Simulation summary

## HfMnIrGe (space group F-43m)
PBEsol results
frequency of the lowest Γ-point optical mode (negative values denote imaginary frequencies): 171.0 cm⁻¹

## Zr6PdSe2 (space group P-62m)
PET-OMat-S (machine-learned potential) results
volume per atom: 20.3 A^3/atom

## Mn4Fe3Pt (space group Fmmm), on the lattice of Mn4Fe3Ni
PBEsol results
magnetic moment: 1.59 μ_B/atom

## Sc2CoIn (space group P4/mmm)
PBEsol results
E_f: -0.44 eV per atom

## CsPbCO3H (space group P-6m2), at a pressure of 3 GPa
LDA results
hole effective mass (harmonic mean over directions): 0.073 m₀

## Ti2MnIn (space group P4/mmm)
PBEsol results
volume per atom: 15.6 A^3/atom

## YAlCl6 (space group C2), -2% biaxial strain in the (001) plane
PET-OMat-S+D3(BJ) (machine-learned potential) results
volume per atom: 25.2 A^3/atom

## Pb2Cd2SSe3 (space group Cm)
B3PW91 results
theoretical band gap E_g: 1.29 eV

## TiV2CN2 (space group I4/mmm)
PBEsol+DMFT results
maximum PM-phase persistent d-shell moment: 0.370 μB
largest instantaneous d-shell moment m_inst: 1.776 μB
effective mass enhancement: 1.463

## Pb5Sn2Se7 (space group Immm)
HSE06 results
theoretical band gap E_g: 0.36 eV

## Y2Co2In (space group Immm)
BEEF-vdW results
E_f: -0.30 eV per atom

## C4H6N4O3S2 (space group P-1)
HSEsol results
theoretical band gap E_g: 4.39 eV

## TiPt7 (space group P-6m2)
EAM (force field) results
remark: without LO-TO splitting
highest optical phonon frequency at Γ: 255 cm⁻¹

## NaRuFeP2 (space group C2)
WC results
remark: doubtful: it includes the strain energy of another functional's geometry
relative energy vs. I-4m2 ordering: -15.16 meV/atom

## litharge (lead(II) oxide)
rVV10 results
volume per atom: 20.8 A^3/atom
observed: volume 19.83 Å³/atom (295 K, diffraction)

## Mo2RhPt (space group Cmmm), +6.75% shear deformation between [100] and [010]
WC results
theoretical band gap E_g: 0.00 eV

## Sc3NiZn2 (space group P-3m1)
PBEsol+DMFT results
maximum PM-phase persistent d-shell moment: 0.085 μB
largest instantaneous d-shell moment m_inst: 1.022 μB
effective mass enhancement: 1.069

## Cs2UI6 (space group Fm-3m)
MS-B86bl results
volume per atom: 57.5 A^3/atom

## Ti3Ru2Ga3 (space group P-62m)
MACE-MPA-0 (machine-learned potential) results
elastic stiffness constant C44: 56.77 GPa
Poisson's ratio from the Hill-averaged bulk and shear moduli: 0.328
longitudinal wave velocity of the polycrystalline aggregate: 5.119 km s⁻¹
transverse wave speed c_T in a polycrystalline solid: 2.592 km s⁻¹
elastic-constant Debye temperature T_D: 347.1 K

## CuAgNiSn2 (space group P3m1)
MACE-MPA-0 (machine-learned potential) results
E_f: -0.04 eV per atom

## C12H12N2Te2 (space group P-1), +3% [001] uniaxial strain
r2SCANh results
theoretical E_g^dir: 2.123 eV

## Fe5Ge (space group Cmmm)
PBEsol+DMFT results
maximum PM-phase persistent d-shell moment: 2.239 μB
largest instantaneous d-shell moment m_inst: 2.565 μB

## Y4Te3S4 (space group C2/m)
HSE06 results
theoretical band gap E_g: 2.16 eV

## Co2ZrSi2 (space group I4/mmm), -3% [100] uniaxial strain
PET-OMat-S (machine-learned potential) results
volume per atom: 13.4 A^3/atom